DFT results

Crystal	Symmetry	System	Theory	Remark	Average volume per atom [Å³/atom]	expt.
orthorhombic ordered Cd₀.₅Hg₀.₅S₀.₂₅Se₀.₂₅Te₀.₅	Cmm2, No. 35	-	DFT (LDA)	-	30	-
tetragonal ordered Si₀.₅Sn₀.₅	P4̄m2, No. 115	-	GFN1-xTB (tight binding)	-	27	-
TaPd2	C2/m	-	hybrid DFT (HSE06)	-	16	TaPd2 (Immm): volume 15.36 Å³/atom (diffraction)
ringwoodite (magnesium orthosilicate)	-	(001) biaxial strain, ε = -3.6%	rigid-ion Morse (force field)	-	9	unstrained Mg2SiO4 (Fd-3m): volume 9.36 Å³/atom (diffraction)
tetragonal ZnCuTeF	P4/nmm, No. 129	-	SCAN+rVV10	-	16	-
ScZrSi2P2	P4mm	-	DFT (PBEsol)	-	17	-
CuAl4InO8	R3m	-	DFT (r2SCAN)	-	10	-
rhombohedral B₂PSb	R3m, No. 160	(0001) biaxial strain, ε = +1.5%	DFT (r2SCAN)	-	15	-
rhombohedral HfSi₅C₆	R3, No. 146	-	DFT (LDA)	-	11	-
tetragonal Nb₄MoAl	P4/mmm, No. 123	-	PET-MAD-S 1.6 (machine-learned potential)	-	17	-
tetragonal ordered ZrCuSiAs₀.₅P₀.₅	P4mm, No. 99	-	hybrid DFT (HSE06)	-	16	-
orthorhombic Tl₂Na₂TiTe₄	C222, No. 21	-	DFT (PBEsol)	-	40	-
2H-germanium	-	-	GFN1-xTB (tight binding)	-	24	Ge (Fd-3m): volume 22.64 Å³/atom (298 K, diffraction)
cubic Y₂CuAl	Fm3̄m, No. 225	-	DFT (r2SCAN)	-	23	-
TaGe2	I4/mmm	-	DFT (r2SCAN)	-	16	TaGe2 (P6222): volume 15.79 Å³/atom (diffraction)
monoclinic CaInAlCl₄F₂	C2, No. 5	-	optPBE-vdW	-	25	-
cubic Ba₂AuSb	Fm3̄m, No. 225	-	DFT (LDA)	-	32	-
PdSe2F	C2221	+2% uniaxial strain along [100]	MACE-MPA-0 (machine-learned potential)	-	20	-
tetragonal TiPd	P4/mmm, No. 123	-	hybrid DFT (HSE06)	-	16	TiPd (Pm-3m): volume 16.08 Å³/atom (diffraction)
tetragonal zircon BiVO4	I41/amd	-	DFT (PBEsol)	-	14	volume 14.63 Å³/atom (diffraction)
hexagonal Zr₃N	P6₃22, No. 182	-	hybrid DFT (HSE06)	-	18	-
monoclinic Na₂AcLuSe₄	P2/m, No. 10	-	MN15	doubtful: the cell isn't fully relaxed	27	-
monoclinic Ag₂CuAl	P2/m, No. 10	-	BEEF-vdW	-	16	-
monoclinic Bi₃AsS₃Te₃	Pm, No. 6	-	HSE06+D3(BJ)	-	27	-